compound & space group & system & method & result & experiment \\
\hline
rhombohedral Mg$_3$In$_2$Se$_6$ & R3 & - & r2SCAN+rVV10 & formation energy -1.08 eV per atom & - \\
Heusler Ru$_2$MnGa & Fm-3m & - & DFT-r2SCAN & share of sunlight that a flat surface absorbs 40 %; transmittance of daylight through a film 200 nm thick 0.00 %; plasmonic quality −ε1/ε2 at 555 nm 0.00; reflectance at 555 nm 57 % & - \\
orthorhombic Ca$_3$Au & Pnma & - & G0W0@r2SCAN & lifetime of electrons at 2 eV by G0W0 3.4 fs; inelastic mean free path of electrons at 2 eV by G0W0 0.5 nm; inelastic mean free path of electrons at 5 eV by G0W0 0.1 nm; lifetime of holes at 2 eV by G0W0 1.9 fs; inelastic mean free path of holes at 2 eV by G0W0 0.6 nm & - \\
trigonal Y$_2$CH$_2$ & P-3m1 & - & optB86b-vdW & volume 13.8 Å³ per atom & volume 13.88 Å³/atom (diffraction) \\
tetragonal Ba$_2$Fe$_2$OS$_2$F$_2$ & I4/mmm & - & DFT-r2SCAN & magnetisation 0.00 T; lead of parallel spins over the best other order -55 meV per magnetic atom & - \\
orthorhombic Zr$_3$RuO & Cmcm & - & DFT-r2SCAN & ratio of the second-greatest to the greatest of the three principal plasma energies 0.87; share of sunlight that a flat surface absorbs 45 %; transmittance of daylight through a film 10 nm thick 23 %; plasmonic quality −ε1/ε2 at 633 nm 0.00; reflectance at 633 nm 52 %; contrast of the reflectance between polarisations at 633 nm 11 points & - \\
CrNi6Sn & P4/mmm & - & DFT-r2SCAN & net magnetic moment 0.27 μB per atom & - \\
tetragonal LiTiGa$_6$ & P4/mmm & (201)-oriented surface & DFT-r2SCAN & work function 4.13 eV & - \\
tetragonal SmTh$_3$Sn$_{12}$ & P4/mmm & - & r2SCAN, for the best-conducting or the mean polarisation & energy of the lowest plasmon for the best-conducting or the mean polarisation 14.64 eV & - \\
rhombohedral Rb$_2$Sn$_2$O$_3$ & R-3m & - & DFT-HSE06 & calculated band gap 1.74 eV & - \\
trigonal SrZn$_2$P$_2$ & P-3m1 & - & DFT-HSE06 & calculated least direct gap 1.74 eV; calculated band gap with spin-orbit coupling 1.48 eV; density 4.49 g/cm³; energy above competing phases -103 meV/atom & smallest direct gap 1.89 eV (powder, diffuse reflectance), band gap 1.7 eV (powder, diffuse reflectance) \\
hexagonal BaBi$_2$O(BO$_3$)$_2$ & P6$_3$/m & - & r2SCAN+rVV10 & formation energy -2.27 eV per atom & - \\